formula & symmetry & system & functional & result & lab value \\
\hline
ordered In$_{0.5}$Al$_{0.5}$As & R3m & Sn-for-As substitution (Sn$_\text{As}$) (next to 1 Al and 3 In), x_Sn = 25% & r²SCAN & cell parameter a 4.152 angstrom; length of lattice vector c 21.57 angstrom; ⟨d$_{NN}$⟩ (dopant site, 4-fold coordination) 2.784 angstrom; relative variation of the volume per atom 5.053 % & - \\
GeO2 & Cmmm & B substituting for Ge (site 2 of 2), under +0.75% of biaxial strain in the (110) plane, 25% B & GGA-PBE & cell parameter a 6.497 angstrom; cell length b 6.396 angstrom; length of lattice vector c 2.929 angstrom; ⟨d$_{NN}$⟩ (dopant site, 6-fold coordination) 2.017 angstrom & - \\
SbAlSe$_3$ & P3m1 & - & PBE+D3(BJ) & cell parameter a 3.927 angstrom; length of lattice vector c 9.760 angstrom & - \\
Ce & Fm$\bar{3}$m & - & GGA-PBEsol & cell parameter a 4.571 angstrom & a = 4.82 Å (dense fcc (low-temperature), below 100 K) \\
Al$_2$CS & R3m & biaxially strained by -3.6% in the ordered crystal's own (0001) plane & GGA-PBE & cell parameter a 3.332 angstrom; length of lattice vector c 18.50 angstrom & - \\
Sc$_2$PCl$_3$ & P4/mmm & - & GGA-PBEsol & cell parameter a 5.156 angstrom; length of lattice vector c 4.937 angstrom & - \\
Ga$_3$AlN$_2$P$_2$ & P3m1 & S-for-N substitution (S$_\text{N}$) (next to 1 Al and 3 Ga), x_S = 12.5% & GGA-PBEsol & cell parameter a 3.550 angstrom; length of lattice vector c 11.58 angstrom; ⟨d$_{NN}$⟩ (dopant site, 4-fold coordination) 2.393 angstrom; relative variation of the volume per atom 4.069 % & - \\
ordered WS$_{1.5}$Se$_{0.5}$ & Cm & - & PBE+D3(BJ) & cell parameter a 12.43 angstrom; cell length b 3.189 angstrom; length of lattice vector c 5.517 angstrom; theoretical density 8.331 g/cc; mean nearest-neighbour (NN) spacing 2.427 angstrom; β (conventional cell) 98.40 ° & - \\
2H-WTe2 & P63/mmc & - & rev-vdW-DF2 & cell parameter a 3.550 angstrom; length of lattice vector c 14.12 angstrom; theoretical density 9.466 g/cc; mean nearest-neighbour (NN) spacing 2.743 angstrom; mean interlayer d-spacing 7.058 angstrom & WTe2 (orthorhombic, Pmn21): density = 9.51 g/cm³ \\
Zn3Si2GeN6 & P31m & Ga substituting for Si, 1 in 6 & r²SCAN & cell parameter a 5.363 angstrom; length of lattice vector c 5.258 angstrom; ⟨d$_{NN}$⟩ (dopant site, 4-fold coordination) 1.977 angstrom; relative variation of the volume per atom 0.860 % & - \\
HfTaNbC3 & P3m1 & Ti substituting for Nb, 1 in 4 & GGA-PBE & cell parameter a 3.200 angstrom; length of lattice vector c 7.835 angstrom; ⟨d$_{NN}$⟩ (dopant site, 6-fold coordination) 2.234 angstrom; relative variation of the volume per atom -0.650 % & - \\
MgBi & P$\bar{6}$m2 & Au-for-Bi substitution (Au$_\text{Bi}$), +1% biaxial strain in the (0001) plane, 1/18 doping & GGA-PBEsol & cell parameter a 3.683 angstrom; length of lattice vector c 4.521 angstrom; ⟨d$_{NN}$⟩ (dopant site, 6-fold coordination) 2.810 angstrom; relative variation of the volume per atom -0.796 % & - \\
CuAu-ordered AlGaN2 & P-4m2 & Si substituting for N, 1 in 16 & GGA-PBE & cell parameter a 3.217 angstrom; length of lattice vector c 4.555 angstrom; ⟨d$_{NN}$⟩ (dopant site, 4-fold coordination) 2.276 angstrom; relative variation of the volume per atom 5.266 % & - \\
ordered Na$_{1.5}$Li$_{1.5}$Bi & P$\bar{6}$m2 & - & GGA-PBE & cell parameter a 5.180 angstrom; length of lattice vector c 9.227 angstrom; theoretical density 3.933 g/cc; mean nearest-neighbour (NN) spacing 3.013 angstrom; min. internuclear distance 2.990 angstrom & - \\
AgAl$_5$ & C2/m & Ga-for-Al substitution (Ga$_\text{Al}$) (next to 2 Ag and 10 Al), 1 in every 30 substituted & r²SCAN & cell parameter a 14.73 angstrom; cell length b 2.896 angstrom; length of lattice vector c 4.792 angstrom; ⟨d$_{NN}$⟩ (dopant site, 12-fold coordination) 2.848 angstrom; relative variation of the volume per atom 0.119 % & - \\
Pt$_3$Ge$_2$ & Cmcm & Bi-for-Ge substitution (Bi$_\text{Ge}$) (7-fold site), x_Bi = 8.33% & GGA-PBEsol & cell parameter a 3.489 angstrom; cell length b 12.34 angstrom; length of lattice vector c 7.612 angstrom; ⟨d$_{NN}$⟩ (dopant site, 7-fold coordination) 2.728 angstrom; relative variation of the volume per atom 2.484 % & - \\
C16 Zr2Ni & I4/mcm & Hf substituting for Zr, 1 in 16 & GGA-PBE & cell parameter a 6.497 angstrom; length of lattice vector c 5.238 angstrom; ⟨d$_{NN}$⟩ (dopant site, 15-fold coordination) 3.155 angstrom; relative variation of the volume per atom -0.141 % & - \\
PtSeS & P3m1 & - & r2SCAN+D3(BJ) & cell parameter a 3.635 angstrom; length of lattice vector c 15.60 angstrom & - \\
MgZnO2 & Cmmm & - & r²SCAN & cell parameter a 7.766 angstrom; cell length b 7.780 angstrom; length of lattice vector c 3.269 angstrom; theoretical density 4.092 g/cc; mean nearest-neighbour (NN) spacing 1.946 angstrom; min. internuclear distance 1.936 angstrom & - \\
LaAlO3 & Imma & Zr substituting for La, 1 in 8 & GGA-PBEsol & cell parameter a 5.337 angstrom; cell length b 7.543 angstrom; length of lattice vector c 5.342 angstrom; ⟨d$_{NN}$⟩ (dopant site, 12-fold coordination) 2.614 angstrom; relative variation of the volume per atom -0.361 % & - \\
CaRh2 & Fd-3m & Pd substituting for Rh, 1 in 16 & GGA-PBE & cell parameter a 7.573 angstrom; ⟨d$_{NN}$⟩ (dopant site, 6-fold coordination) 2.717 angstrom; relative variation of the volume per atom 0.384 % & - \\
K3SbSe4 & R3c & As substituting for Sb, 1 in 4 & GGA-PBE & cell parameter a 11.73 angstrom; length of lattice vector c 13.57 angstrom; ⟨d$_{NN}$⟩ (dopant site, 4-fold coordination) 2.369 angstrom; relative variation of the volume per atom -0.745 % & - \\
InSnO$_3$Br & Pmmm & - & GGA-PBEsol & cell parameter a 3.596 angstrom; cell length b 4.002 angstrom; length of lattice vector c 6.594 angstrom; theoretical density 6.324 g/cc; mean nearest-neighbour (NN) spacing 2.116 angstrom; average bond length from Br to its 4 closest atoms 2.690 angstrom & - \\
NbMoSSe3 & P3m1 & - & PBE+D3(BJ) & cell parameter a 3.311 angstrom; length of lattice vector c 12.45 angstrom & - \\
In3P2As & Pmm2 & - & r²SCAN & cell parameter a 4.225 angstrom; cell length b 12.68 angstrom; length of lattice vector c 5.966 angstrom & - \\
WMoS$_2$Se$_2$ & P3m1 & -1.5% biaxial strain in the (0001) plane & rVV10 & cell parameter a 3.165 angstrom; length of lattice vector c 13.01 angstrom & - \\
Cu$_2$GaAlO$_4$ & P$\bar{3}$m1 & Sn-for-Ga substitution (Sn$_\text{Ga}$), 1 in every 4 substituted & GGA-PBEsol & cell parameter a 2.953 angstrom; length of lattice vector c 11.50 angstrom; ⟨d$_{NN}$⟩ (dopant site, 6-fold coordination) 2.081 angstrom; relative variation of the volume per atom 4.082 % & - \\
beta-SnF$_2$ & P2$_1$2$_1$2$_1$ & - & GGA-PBEsol & cell parameter a 5.033 angstrom; cell length b 5.065 angstrom; length of lattice vector c 8.248 angstrom; theoretical density 4.950 g/cc; mean nearest-neighbour (NN) spacing 2.107 angstrom; min. internuclear distance 2.106 angstrom & a = 4.989, b = 5.139, c = 8.478 Å (powder, diffraction, on the paper's own axes); SnF2 (monoclinic, C2/c): density = 4.78 g/cm³ (292 K) \\
MnFe$_6$ & C2/m & - & GGA-PBEsol & cell parameter a 8.821 angstrom; cell length b 2.778 angstrom; length of lattice vector c 6.252 angstrom; theoretical density 8.537 g/cc; mean nearest-neighbour (NN) spacing 2.407 angstrom; β (conventional cell) 98.08 ° & - \\
AgCu$_2$Sn & Pmn2$_1$ & - & GGA-PBEsol & cell parameter a 4.425 angstrom; cell length b 5.035 angstrom; length of lattice vector c 5.505 angstrom; theoretical density 9.575 g/cc; mean nearest-neighbour (NN) spacing 2.698 angstrom; min. internuclear distance 2.675 angstrom & - \\
GaAl$_5$As$_6$ & P3m1 & Si-for-Al substitution (Si$_\text{Al}$) (site 4 of 5), x_Si = 20% & r²SCAN & cell parameter a 4.040 angstrom; length of lattice vector c 19.32 angstrom; ⟨d$_{NN}$⟩ (dopant site, 4-fold coordination) 2.411 angstrom; relative variation of the volume per atom -0.416 % & - \\
cubic Laves phase YRh$_2$ & - & - & GGA-PBEsol & cell parameter a 7.441 angstrom & a = 7.459 Å (C15 Cu2Mg type) \\